Computed values

| crystal | space group | case | theory | remark | result | experiment |
|---|---|---|---|---|---|---|
| orthorhombic BiCuInSe4 | Imma | - | r2SCAN+rVV10 | - | density 6.64 g/cm³; energy above competing phases 81 meV/atom; cohesive energy 3.26 eV/atom; states at Fermi level 0.65 per eV per atom | - |
| TiCO3 | P-3 | - | r2SCAN+U+rVV10 | - | formation energy -2.34 eV/atom | - |
| monoclinic Ti4RuGe | P21/m | - | r2SCAN meta-GGA | - | largest atomic moment 0.74 μB; magnetisation 0.00 T; size of the spin polarisation at Fermi level 0.00 %; lead of parallel spins over the best other order -12 meV per magnetic atom | - |
| Mn3Zn | P4/mmm | - | r2SCAN meta-GGA | - | formation energy -0.03 eV/atom | - |
| Nb2Fe | Cmcm | - | r2SCAN meta-GGA | the magnetic order is undecided | largest atomic moment 2.06 μB; magnetisation 0.00 T; size of the spin polarisation at Fermi level 0.00 %; lead of parallel spins over the best other order 0.0 meV per magnetic atom | - |
| rhombohedral GdHBr | R-3m | - | r2SCAN+rVV10 | - | volume 20.9 Å³/atom | - |
| orthorhombic YFeBe | Pnma | non-spin-polarized | r2SCAN meta-GGA | - | volume 15.5 Å³/atom | - |
| Ga2Ge7 | R-3m | - | r2SCAN meta-GGA | - | volume 22.6 Å³/atom | - |
| SrGeO2 | P21 | - | r2SCAN meta-GGA | - | magnetic moment 0.00 μB/atom | - |
| triclinic TeO3 (tellurium trioxide) | P-1 | - | r2SCAN meta-GGA | - | volume 14.7 Å³/atom | TeO3 (R-3c): volume = 11.35 Å³/atom (diffraction) |
| cubic Mn2TaSi | Fm-3m | double counting: fixed, bands: pbesol, kelvin: 600 | PBEsol+DMFT at 600 K with a fixed double counting, paramagnetic | - | paramagnet's gap by DMFT 0.0 eV; mass enhancement by DMFT 1.50; electronic heat capacity coefficient γ by DMFT, per formula unit 14.6 mJ/(mol K²); paramagnet's largest lasting local moment along one axis by DMFT 0.40 μB; largest instantaneous local moment along one axis by DMFT 1.86 μB | - |
| orthorhombic Ba3GaTiN4 | Pnna | - | r2SCAN meta-GGA | - | magnetic moment 0.00 μB/atom | - |
| Th2SbON | P3m1 | - | r2SCAN+rVV10 | - | density 9.54 g/cm³; energy above competing phases 145 meV/atom; cohesive energy 6.98 eV/atom | Th2SbON ((Na0.25Bi0.75)2O2Cl type, I4/mmm): density = 9.76 g/cm³ (oxygen saturated, X-ray density) |
| rhombohedral BiScSe3 | R-3 | - | r2SCAN+rVV10 | - | magnetic moment 0.00 μB/atom | - |
| TmAl3C3 | P63/mmc | - | r2SCAN meta-GGA | - | formation energy -0.48 eV/atom | - |
| hexagonal PaIr3B2 | P6/mmm | - | DFT (PBEsol) | - | magnetic moment 0.00 μB/atom | - |
| orthorhombic BaMn2Ge4As3 | Amm2 | - | r2SCAN meta-GGA | the magnetic order is undecided | largest atomic moment 3.91 μB; magnetisation 0.03 T; size of the spin polarisation at Fermi level 12 %; lead of parallel spins over the best other order -349 meV per magnetic atom | - |
| cubic La2Nb2O7 | Fd-3m | double counting: following, bands: pbesol, kelvin: 600 | PBEsol+DMFT at 600 K | - | magnetic ions' share of the states at the poorer edge of the gap by DMFT, taken as 0 if there is no gap or a wide band sets it 0.00 % | - |
| Cu2SiO3 | C2 | - | r2SCAN meta-GGA | - | formation energy -1.69 eV/atom | - |
| rhombohedral NiCr2ReO6 | R-3 | - | r2SCAN+U | - | formation energy -1.82 eV/atom | - |
| monoclinic Sr2ZnI6 | Pc | - | r2SCAN meta-GGA | - | magnetic moment 0.00 μB/atom | - |
| cubic Er4MgMn | F-43m | (111)-oriented surface | r2SCAN meta-GGA | - | surface energy 0.98 J/m2 | - |
| orthorhombic RhVO4 (rhodium vanadate) | Cmmm | - | r2SCAN meta-GGA | - | formation energy -1.80 eV/atom | - |
| beta-tellurium dioxide | - | (100)-oriented surface | r2SCAN+rVV10 | - | ionization potential 6.08 eV | - |